Simulation summary

- Ir<sub>2</sub>Rh<sub>2</sub>Cu intermetallic (#8): PET-OMAD-S (machine-learned potential) cell volume per atom 13.3 Å^3/atom
- D022 VNi<sub>3</sub> (#139), uniaxially strained by +0.8% along [001]: PBEsol cell volume per atom 10.8 Å^3/atom; vs expt.: unstrained VNi3 (I4/mmm): volume 11.31 Å³/atom (diffraction)
- Fe<sub>2</sub>Pd intermetallic (#227): optB86b-vdW cell volume per atom 12.5 Å^3/atom
- SbGaSe<sub>2</sub>Te (#8): rVV10 cell volume per atom 27.9 Å^3/atom
- NaBeP (P-6m2): LDA cell volume per atom 16.5 Å^3/atom
- LiSrP (lithium strontium phosphide) (#63): LDA cell volume per atom 20.9 Å^3/atom
- chalcopyrite magnesium silicon arsenide (#122), under biaxial strain of -1% in the (110) plane: r2SCAN cell volume per atom 23.1 Å^3/atom
- CaIrB (calcium iridium boride) (#187): PET-OMat-S (machine-learned potential) cell volume per atom 17.0 Å^3/atom
- MgZn<sub>4</sub>SeTe<sub>4</sub> (#44), uniaxially strained by -1.2% along [001]: PBEsol cell volume per atom 27.7 Å^3/atom
- AgIn<sub>5</sub> intermetallic (#189): HSE06 (remark: doubtful: it relaxed to a cell whose proportions differ from the given one's by over 8%) cell volume per atom 25.1 Å^3/atom
- delta-Sb<sub>2</sub>Te: HSE06+D3(BJ) cell volume per atom 29.6 Å^3/atom
- MgSe (magnesium selenide) (#136): PET-OMAD-S (machine-learned potential) cell volume per atom 27.3 Å^3/atom
- Hf<sub>4</sub>Fe intermetallic (#87), 6 GPa: HSE06 cell volume per atom 19.2 Å^3/atom
- Hg<sub>3</sub>Zn<sub>2</sub>Te<sub>5</sub> (mercury zinc telluride) (#119), uniaxially strained by -1.2% along [001]: Stillinger-Weber (force field) cell volume per atom 31.3 Å^3/atom
- In<sub>3</sub>YSb<sub>2</sub>Se<sub>6</sub> (#8): HSE06 cell volume per atom 29.6 Å^3/atom
- hcp Ag (P63/mmc): r²SCAN+SOC cell volume per atom 17.3 Å^3/atom; vs expt.: volume 17.81 Å³/atom (diffraction)
- W3MoS7O (Pm): r²SCAN+D3(BJ) cell volume per atom 17.3 Å^3/atom
- Ba<sub>2</sub>CuNiGe<sub>6</sub> (barium copper nickel germanide) (#38), 4 GPa: r2SCAN cell volume per atom 19.7 Å^3/atom
- Sc<sub>2</sub>AlN<sub>3</sub> (scandium aluminum nitride) (#164): MACE-MPA-0 (machine-learned potential) cell volume per atom 10.5 Å^3/atom
- Cd6ZnSe7 (R3m): Stillinger-Weber (force field) cell volume per atom 26.9 Å^3/atom
- famatinite Cu3SbS4 (I-42m), +1.6% biaxial strain in the (100) plane: HSE06 cell volume per atom 20.0 Å^3/atom; vs expt.: unstrained Cu3SbS4 (I-42m): volume 19.49 Å³/atom (diffraction)
- InGa<sub>2</sub>P<sub>2</sub>Sb (#8): r²SCAN+rVV10+SOC cell volume per atom 24.6 Å^3/atom
- CsRbLi2I4 (Imm2): vdW-DF cell volume per atom 42.4 Å^3/atom
- tetragonal SrHfO3 (I4/mcm), +2% biaxial strain in the (001) plane: PBEsol cell volume per atom 13.9 Å^3/atom